First-principles data

r2SCAN+SOC predicts that fluorite zirconia has a hole effective mass (harmonic mean over directions) of 0.713 m_e.
When CaFeO3 (Pnma) is measured, the ordered moment is 3.5 μB (for Fe, the larger of two Fe moments, in a spiral model, at 15 K, by neutron diffraction, on a powder). PBEsol gives cubic perovskite calcium ferrate(IV) (space group Pm-3m) (remark: doubtful: the k-mesh, or the interpolation on it, may be too coarse) a largest local magnetic moment (spin contribution) of 2.746 μB.
PBEsol predicts that NiCo₂Ir (space group P-6m2) has a cell volume per atom of 12 A^3/atom.
PBEsol gives cubic lanthanum aluminate (uniaxial [110] strain of +3%, laterally clamped) an energy relative to the unstrained structure of 11.04 meV/atom and a uniaxial stress (tension positive) of 11.03 GPa.
vdW-DF-C09 gives CdZnTe2 (space group R3m) a cell volume per atom of 32 A^3/atom.
LDA gives an atomically thin sheet of SnZrS₄ (at the lattice parameters of ZrSnSe₄) an electron affinity χ of 6.5 eV.
PBEsol predicts that ZnBeS₂ (space group P3m1) has a hole effective mass (harmonic mean over directions) of 0.547 m_e.
LDA gives K₃SbNb₂O₉ (space group P4/mmm) an electron effective mass of 0.29 m_e.
HSE06@PBE gives SnZrS₂Se₂ (space group P3m1) a calculated direct band gap of 2.142 eV.
WC predicts that PtNi3Ge4 (space group Pmc21) (+3% uniaxial strain along [100]) (remark: doubtful) has an energy relative to the unstrained structure of 3.050 meV/atom.
PET-OMat-S (machine-learned potential) predicts that LuSbPNF₂ (space group Pm) has a cell volume per atom of 18 A^3/atom.
LDA gives AlTlTe₂ (space group I4/mcm) (remark: doubtful: the gap is so narrow that the bands may be inverted) a hole effective mass (harmonic mean over directions) of 0.320 m_e.
PBE+D3(BJ) predicts that ordered MoReS₂.₅Se₁.₅ (space group Cm) (+3.6% equibiaxial strain in (100)) has an energy relative to the unstrained structure of 22.81 meV/atom and a half-trace of the in-plane stress tensor (compression negative) of 5.002 GPa.
LDA predicts that Ti2CS (space group P63/mmc) (at 2 GPa) has a density of states within about 0.2 eV of the Fermi energy of 0.241 states/eV per atom.
PET-OMat-S+D3(BJ) (machine-learned potential) gives scandium(III) selenide (space group R-3m) a Hill-averaged shear modulus G_H of 23.69 GPa, a Young's modulus (Voigt–Reuss–Hill average) of 58.96 GPa, an elastic stiffness constant C11 of 97.71 GPa, an elastic stiffness constant C12 of 25.08 GPa, an elastic stiffness constant C13 of 16.09 GPa and an elastic stiffness constant C33 of 53.41 GPa.
PBEsol predicts that ordered Ta₀.₅Nb₀.₅C (space group Pm) has a density of states within about 0.4 eV of the Fermi energy of 0.431 states/eV per atom.